In experiments on TiO2 (anatase, I41/amd) at ambient pressure, the smallest direct gap is 3.5 eV. We ran PBE on TiO2 (titanium dioxide) (space group P4_2/nmc) (pressurized to 2 GPa) and found that its calculated min. direct gap is 2.524 eV. In experiments on unstrained AgI (zincblende, F-43m), the band gap is 2.8 eV. We ran PBEsol+D3 on zinc-blende silver iodide (under biaxial strain of -1.5% in the (001) plane) and found that its calculated min. direct gap is 1.182 eV. As measured, ZnMgO2 (alloy, P63mc) has a band gap of 4.5 eV (film). We ran HSE06@PBE on ZnMgO2 (space group Pmn2_1) and found that its calculated min. direct gap is 3.530 eV. Experimentally, PbSnO3 (Fd-3m) has a band gap of 2.8 eV (powder, UV-vis diffuse reflectance). When cubic perovskite PbSnO3 (space group Pm-3m) is calculated with SCAN, the calculated min. direct gap is 3.261 eV. When a nanosheet of CrWO6 (in the unit cell of WMoO6) is calculated with PBEsol (remark: doubtful), the calculated min. direct gap is 1.214 eV. When Be2GaN2Cl (space group P-6m2) (on the lattice of Be2LuN2Cl) is calculated with HSE06@PBE, the calculated min. direct gap is 1.983 eV. When Nb2TaN3 (space group R32) (under biaxial strain of -1% in the (0001) plane) is calculated with PBE0 (remark: doubtful: the k-points may have missed a band edge, or a crossing of bands), the calculated min. direct gap is 0.648 eV. When Al6N5As (space group Cm) is calculated with HSE06, the calculated min. direct gap is 0.768 eV. When Sn3GeO8 (space group Pmmm) is calculated with LAK, the calculated min. direct gap is 1.857 eV. Measurements on Te (P3121) find a band gap of 0.33 eV. When trigonal tellurium is calculated with HSE06, the calculated min. direct gap is 0.612 eV. Experimentally, unstrained CdS (sphalerite, F-43m) has a band gap of 2.4 eV. When zinc-blende cadmium sulfide (under biaxial strain of -1% in the (001) plane) is calculated with TPSS, the calculated min. direct gap is 1.331 eV. When unstrained SiC (3C, F-43m) is measured, the smallest direct gap is 6.0 eV (298 K). When 3C-silicon carbide (under biaxial strain of -1% in the (111) plane) is calculated with GW (G0W0 from LDA), the calculated min. direct gap is 5.643 eV. Experiment gives HfO2 (monoclinic, P21/c) a smallest direct gap of 5.61 eV (powder, 300 K, diffuse reflectance). When anatase HfO2 (space group I41/amd) is calculated with PBEsol, the calculated min. direct gap is 4.645 eV. When Bi2Se3 (tetradymite, R-3m) at ambient pressure is measured, the band gap is 0.27 eV (298 K). We ran HSE06 on Bi2Se3 (bismuth selenide) (space group Pnma) (pressurized to 1.5 GPa) and found that its calculated min. direct gap is 1.352 eV. When PbSnCaCl6 (space group P312) is calculated with WC, the calculated min. direct gap is 2.872 eV. Measurements on Ga3InN4 (alloy, P63mc) find a band gap of 2.55 eV (film, 105 nm, 295 K, optical transmission). We ran HSE06@PBE on Ga3InN4 (space group Cm) and found that its calculated min. direct gap is 2.171 eV. When AlBN2 (space group R3m) is calculated with HSE06@PBE, the calculated min. direct gap is 5.378 eV. We ran GW (G0W0 from PBEsol) on tetragonal LLTO (Ti2LaLiO6) and found that its calculated min. direct gap is 3.838 eV. We ran GW (G0W0 from PBEsol) on Be3CdSSe3 (space group R3m) and found that its calculated min. direct gap is 3.569 eV. We ran r²SCAN on Si2GeO6 (space group C222) and found that its calculated min. direct gap is 5.416 eV. We ran HSE06 on HgPbS2 (space group I4/mcm) and found that its calculated min. direct gap is 0.633 eV. As measured, SnSe (Pnma) has a smallest direct gap of 1.3 eV. We ran RPBE on α-tin selenide (space group Pnma) and found that its calculated min. direct gap is 0.699 eV. We ran PBE0@PBE on Al3As2Sb (space group P3m1) and found that its calculated min. direct gap is 1.721 eV. When ZnMgF4 (space group Cmmm) (+1.5% [010]/[001] shear strain) is calculated with HSE06@PBE, the calculated min. direct gap is 7.374 eV. Experimentally, TiLa2ZnO6 (P21/c) has a band gap of 3.9 eV (powder, diffuse reflectance). We ran PBE on TiLa2ZnO6 (space group R-3) and found that its calculated min. direct gap is 3.114 eV. Measurements on unstrained MgSe (zinc blende, F-43m) find a band gap of 4.05 eV (300 K). When rock-salt MgSe (space group Fm-3m) (+1.5% uniaxial strain along [110]) is calculated with GW (G0W0 from PBE), the calculated min. direct gap is 3.466 eV. Experimentally, MgGeN2 (Pna21) has a band gap of 4.28 eV (film, optical transmittance). We ran PBEsol on orthorhombic magnesium germanium nitride (space group Pna2_1) and found that its calculated min. direct gap is 2.949 eV. We ran PBEsol on AlGaInN3 (space group Cm) and found that its calculated min. direct gap is 1.090 eV. When MgCdSSe (space group P3m1) is calculated with GW (G0W0 from PBE), the calculated min. direct gap is 2.325 eV. Experimentally, Sc2O3 (Ia-3) has a band gap of 5.7 eV. We ran LDA on Sc2O3 (space group P42/mcm) and found that its calculated min. direct gap is 0.391 eV. Experiment gives unstrained SnSe2 (CdI2 type, P-3m1) a smallest direct gap of 1.97 eV (single crystal, 77 K, allowed direct transitions, optical absorption edge). We ran HSE06@PBE on CdI2-type tin diselenide (+1.8% [1-100]/[0001] shear strain) and found that its calculated min. direct gap is 1.810 eV. When In2YN3 (space group P-3m1) is calculated with PBEsol, the calculated min. direct gap is 0.970 eV.